First-principles data

r2SCAN+rVV10 run on elpasolite Cs2NaScBr6 finished: magnetic moment per atom = 0.00 Bohr magnetons per atom
r2SCAN, averaged at 300 K run on Te4S (P3_221, trigonal) finished: average effective mass of holes = 0.43 mₑ
r2SCAN+rVV10 run on TeO2 (tellurium dioxide) (Fdd2, orthorhombic) finished: calculated Eg (direct) = 4.38 eV; vs experimental value: TeO2 (alpha-TeO2 (paratellurite), P41212): smallest direct gap = 3.79 eV (powder, diffuse reflectance spectroscopy)
r2SCAN, for the best-conducting or the mean polarisation run on PtCu3Al8 (Pm-3m) finished: ħω_p of the lowest plasmon (most conductive polarisation or polarisation average) = 16.88 eV
the Bethe-Salpeter equation (on r2SCAN's bands, from G0W0's gap) run on NaBa4B3N6 (Im-3m, cubic) finished: calculated first bright exciton energy (based on the G0W0 gap) = 4.02 eV
r2SCAN+rVV10 run on Cs2BrCl5 (P21/m) finished: magnetic moment per atom = 0.00 Bohr magnetons per atom
PBEsol run on CaTa2O6 (calcium metatantalate) (Pmc2_1, orthorhombic) finished: minimum principal strain per unit electric field along the polar axis = -5.1 pC/N, maximum thickness-shear electromechanical coupling coefficient k² = 21.4 %, maximum effective transverse piezoelectric coefficient e31,f = 2.56 C m⁻², maximum energy harvesting figure of merit e31,f²/ε = 14.0 GPa
r2SCAN, of the electrons alone run on Sr(ClO2)2 (strontium chlorite) (C2/m, monoclinic) finished: Δn = 0.314, RI = 1.768
r2SCAN+rVV10 run on PbIn2S4 (Fd-3m, cubic) finished: largest principal effective mass of holes = 0.76 mₑ, vertical energy spacing from the valence band edge to the next band below = 0.20 eV, minimum interband spacing to the next-higher band over near-edge electron states = 0.00 eV, minimum VB1–VB2 splitting over states near the VBM = 0.00 eV, average effective mass of the heavier carrier = 0.76 mₑ
HSE06 run on K3GaBr4 (Pm-3m, cubic) finished: calculated Eg (direct) = 3.22 eV
r2SCAN+rVV10 run on Ba2OBr2 (Ibam, orthorhombic) finished: magnetic moment per atom = 0.00 Bohr magnetons per atom
r2SCAN+rVV10, for the best-conducting or the mean polarisation run on Au4Sn5 (Imm2, orthorhombic) finished: ħω_p of the lowest plasmon (most conductive polarisation or polarisation average) = 12.05 eV